Computed values

rev-vdW-DF2 run on 1T-TiS₂ [P3̄m1] finished: formation energy = -1.47 eV per atom [lab value: formation enthalpy = -407.1 kJ/mol (hexagonal, 298 K)]
PET-OMat-S (machine-learned potential) run on Y₂Hf₃ZrRh₆ [I4mm] finished: lowest optical-branch frequency at the BZ center (negative for an imaginary mode) = 51.83 cm^-1
LDA run on Mg2AgF5 [Cmcm], +1% biaxial strain in the (001) plane finished: theoretical minimum direct band gap = 1.859 eV
r2SCAN run on Ni2AgIn2 [P3m1] finished: bulk elastic modulus = 112 GPa
WC run on D03 Fe₃Ga [Fm3̄m] finished: formation energy = -0.11 eV per atom
HSEsol run on AgCu₃Al₆ [P3m1] finished: density of states N(E) averaged over approximately EF ± 0.2 eV = 0.203 states/eV per atom
EAM (force field) run on Fe₂Ni₉Cu [P4/mmm] finished: elastic stiffness constant C44 = 117.4 GPa, Poisson's ratio νH in the Hill approximation = 0.302, polycrystalline longitudinal sound velocity = 5.448 km s⁻¹, shear sound speed (polycrystalline) = 2.900 km s⁻¹, Debye temperature from elastic constants = 432.4 K
HSE06 run on Pd3Al [P63/mmc] finished: V/N = 14.6 Å³ per atom
r2SCAN run on BeZnTe₂ [Pm] finished: theoretical Eg = 2.23 eV
DSH run on SrIn₂SnO₆ [R3̄] finished: theoretical minimum direct band gap = 5.360 eV
MACE-MPA-0 (machine-learned potential) run on PuAl3 [R-3m], +1.2% uniaxial strain along [11-20] (remark: not the ground state) finished: V/N = 19.5 Å³ per atom
PBEsol run on Y₅ScIr₃Pd₃ [Imm2] finished: Debye temperature from elastic constants = 253.2 K
PBEsol run on CoPtAl₂ [P2₁] finished: shortest Co–neighbor distance in the first coordination shell = 2.409 Å, distance from Co to its farthest first-shell neighbor = 2.922 Å
r2SCAN run on Sr₂PbB₃P₃O₁₅ [C2], under uniaxial strain of +1% in the [100] direction finished: theoretical minimum direct band gap = 5.851 eV
OFR2 run on Ta5W4 [I4/mmm] finished: density of states N(E) averaged over approximately EF ± 0.2 eV = 0.827 states/eV per atom
optPBE-vdW run on C15 YCo₂ (remark: doubtful: the cell isn't fully relaxed) finished: V/N = 15.0 Å³ per atom [lab value: volume = 15.65 Å³/atom (diffraction)]